First-principles data

## BaSrIn4P4 (P-3m1)
GGA-PBE results
E_form: -0.60 eV/atom

## rammelsbergite (NiAs2) (Pnnm), +3.6% uniaxial strain along [010]
GGA-PBEsol results
lowest ω_opt(Γ) (< 0 if imaginary): 115.6 cm-1

## monoclinic GeSn2S3Se3 (Cm, #8)
r2SCAN+rVV10 results
average nearest-neighbor distance at the 6-coordinate Ge site: 2.521 Å

## Nb2AlC MAX phase
PET-OMat-S (machine-learned potential) results
elastic tensor component C44: 119.9 GPa

## tetragonal Mn3Fe2Ni5 (P4/mmm, #123)
LDA results
net magnetization: 1.95 μ_B/atom

## Al4SbPAs2 (Pm), +1.5% uniaxial strain along [001], other dimensions held
GFN1-xTB (tight binding) results
E(ε) − E(0): 1.558 meV/atom
uniaxial stress (+ tensile, − compressive): 1.505 GPa

## tetragonal Ba2SnTiO6 (P4/mmm, #123)
LDA (VWN) results
theoretical minimum direct band gap: 1.812 eV

## tetragonal FeAu2Ni (P4/mmm, #123)
r²SCAN results
remark: not the ground state
mean density of states in a window of roughly ±0.2 eV centred on EF: 0.864 states/eV per atom
degree of spin polarisation around EF: -70.84 %
maximum local spin moment: 3.268 Bohr magnetons

## IrAgCu (P3m1), on the lattice of CoAgCu
GGA-PBEsol results
remark: doubtful
avg. Fermi velocity vF: 4.139 10⁵ m/s

## orthorhombic MnFeCo2Ni4 (Pmm2, #25)
GGA-PBE results
net magnetization: 1.28 μ_B/atom

## tetragonal Pd5TlSe (P4/mmm, #123), on the lattice of Pd5CaSe
GGA-PBEsol results
lowest ω_opt(Γ) (< 0 if imaginary): 83.35 cm-1

## rhombohedral TaTe2 (R-3m, #166), +3% uniaxial strain along [11-20], other dimensions held
PBE+D3(BJ) results
theoretical Eg: 0.00 eV
lab value: unstrained TaTe2 (C2/m): band gap 0 eV (metallic, no gap)

## alpha-Sc
SCAN results
average volume per atom: 25.0 A^3/atom
lab value: volume 24.97 Å³/atom (diffraction)

## tetragonal CuGa (P4/mmm, #123)
PET-MAD-S 1.6 (machine-learned potential) results
lowest ω_opt(Γ) (< 0 if imaginary): 127.0 cm-1

## monoclinic HfPbSi4N8 (Pm, #6), on the lattice of HfGeSi4N8
GGA-PBE results
theoretical minimum direct band gap: 1.347 eV

## rhombohedral KRbCr2O3 (R-3m, #166)
GGA-PBEsol results
average volume per atom: 23.6 A^3/atom